Simulation summary

Task: estimate the DFT-r2SCAN result for Sc3SiN2 (P63/mmc).
Answer: ΔH_f -1.65 eV/atom

Task: estimate the r2SCAN+U result for monoclinic Bi2MgMnO6 (#15).
Answer: ΔH_f -1.87 eV/atom

Q: What does DFT-r2SCAN give for orthorhombic zinc silicate (Zn2SiO4) (#62)?
A: The ΔH_f is -2.20 eV/atom.
In the lab, Zn2SiO4 (willemite, R-3) shows a formation enthalpy of -1644 kJ/mol (298 K).

Q: What does DFT-r2SCAN give for trigonal Zr2CoCuSn2 (#156)?
A: The ΔH_f is -0.47 eV/atom.

Q: What does r2SCAN+rVV10 give for monoclinic MoTe2O7 (#14)?
A: The ΔH_f is -1.51 eV/atom.

Task: estimate the r2SCAN+U result for TlScCr2O8 (P-3m1).
Answer: ΔH_f -2.11 eV/atom

Task: estimate the r2SCAN+U result for monoclinic Li4Co3Sn3Sb2O16 (#8).
Answer: ΔH_f -1.82 eV/atom

Q: What does r2SCAN+rVV10 give for CaGaAlSe4 (I-4)?
A: The ΔH_f is -1.24 eV/atom.

Q: What does DFT-r2SCAN give for orthorhombic YZrNi2 (#38)?
A: The ΔH_f is -0.36 eV/atom.

Task: estimate the r2SCAN+D4 result for tetragonal BiCdO2Br (#107).
Answer: ΔH_f -1.26 eV/atom

Q: What does DFT-r2SCAN give for rhombohedral aluminum sulfide (Al2S3) (#167)?
A: The ΔH_f is -1.21 eV/atom.
Experiment gives Al2S3 (P61) a formation enthalpy of -724 kJ/mol (single crystal, 298 K).

Task: estimate the DFT-r2SCAN result for Hf2NS (P63/mmc).
Answer: ΔH_f -1.68 eV/atom

Q: What does r2SCAN+U give for gillespite-type CaCrSi4O10?
A: The ΔH_f is -3.04 eV/atom.

Task: estimate the DFT-r2SCAN result for hexagonal CaAs2O6 (#193).
Answer: ΔH_f -1.93 eV/atom

Q: What does DFT-r2SCAN give for orthorhombic CuZn2InS4 (#31)?
A: The ΔH_f is -0.80 eV/atom.

Task: estimate the DFT-HSE06 result for hexagonal BaTiO3 (P63/mmc).
Answer: ΔH_f -3.22 eV/atom
Experiment gives BaTiO3 (P4mm) a formation enthalpy of -1660 kJ/mol (298 K, Barin's thermochemical tables).

Q: What does DFT-r2SCAN give for rhombohedral CrFeCo4Al2 (#166)?
A: The ΔH_f is -0.29 eV/atom.

Q: What does DFT-r2SCAN give for hexagonal AgZn3 (#187)?
A: The ΔH_f is -0.02 eV/atom.
As measured, AgZn3 (P63/mmc) has a formation enthalpy of -21.8 kJ/mol, or -0.0564 eV/atom (298 K).

Q: What does DFT-r2SCAN give for monoclinic lanthanum beryllate (La2Be2O5) (#15)?
A: The ΔH_f is -3.36 eV/atom.

Task: estimate the DFT-r2SCAN result for orthorhombic Ba2YNi3O7 (#47).
Answer: ΔH_f -2.19 eV/atom

Q: What does r2SCAN+rVV10 give for orthorhombic Pd2Se3 (#59)?
A: The ΔH_f is -0.31 eV/atom.

Q: What does DFT-r2SCAN give for tetragonal Fe4Co5 (#139)?
A: The ΔH_f is -0.14 eV/atom.

Q: What does r2SCAN+U give for monoclinic Li4Cr5Ti3O16 (#8)?
A: The ΔH_f is -2.64 eV/atom.

Task: estimate the DFT-r2SCAN result for monoclinic Sm2Dy3Ga4 (#14).
Answer: ΔH_f -0.69 eV/atom